First-principles data

HSE06 hybrid DFT predicts that SnPbSeTe (space group R3m, no. 160) has a calculated band gap of 0.61 eV.

TPSS predicts that YGa4N5 (space group R-3m, no. 166) has a calculated smallest direct gap of 0.802 eV.

RPBE gives a freestanding sheet of PtZrTiS6 an ionization potential of 6.07 eV.

DFT-LDA predicts that Sr2CuO2I2 (space group I4/mmm, no. 139) (-0.8% axial strain in the [110] direction) has a calculated band gap of 0.00 eV.

rVV10 predicts that AlInAs2 (space group P-3m1) (at 2 GPa) has a volume of 25.2 Å³ per atom.

DFT (PBE) gives CuPt-ordered Ga2AsSb (space group R3m, no. 160) a volume of 26.9 Å³ per atom.

MACE-MPA-0 (machine-learned potential) predicts that Hf3Bi2S3 (space group P-62m, no. 189) has a shear modulus (Hill average) of 30.47 GPa, a Young's modulus (Hill average) of 79.26 GPa, an elastic constant C11 of 133.6 GPa, an elastic constant C12 of 66.02 GPa, an elastic constant C13 of 50.16 GPa and an elastic constant C33 of 61.18 GPa.

DFT (PBEsol) gives TiMoGeSi3 (space group C2) (-0.75% biaxial strain in the (001) plane) a density of states within about 0.2 eV of the Fermi level of 0.416 states/eV per atom, an energy relative to the unstrained cell of 1.664 meV/atom and a mean in-plane stress, positive in tension of -2.487 GPa.

r2SCAN meta-GGA gives B1 HfN a density of states within about 0.2 eV of the Fermi level of 0.294 states/eV per atom, a mean Fermi velocity of 11.19 10⁵ m/s, a shear modulus (Hill average) of 171.1 GPa, a Young's modulus (Hill average) of 429.4 GPa, an elastic constant C11 of 630.1 GPa and an elastic constant C12 of 123.3 GPa. When it is measured, the shear modulus is 202 GPa (cubic), the Young's modulus is 420 GPa (ceramic, 298 K, stoichiometric, porosity unknown), the C11 is 679 GPa (295 K, neutron scattering) and the C12 is 119 GPa (295 K, neutron scattering).

DFT (PBE) gives Ti3NbO8 (space group P2/m, no. 10) (+1.5% isotropic strain within the (100) plane) an energy relative to the unstrained cell of 3.924 meV/atom and a mean in-plane stress, positive in tension of 3.872 GPa.

SevenNet-0 (machine-learned potential) gives Cs2FCl (space group R-3m) (+2.4% biaxial strain in the (0001) plane) an energy relative to the unstrained cell of 3.395 meV/atom and a mean in-plane stress, positive in tension of 0.603 GPa.

DFT (PBE) gives CsRbSn2Cl6 (space group P4/mmm, no. 123) a mean electron mass of 0.21 electron masses.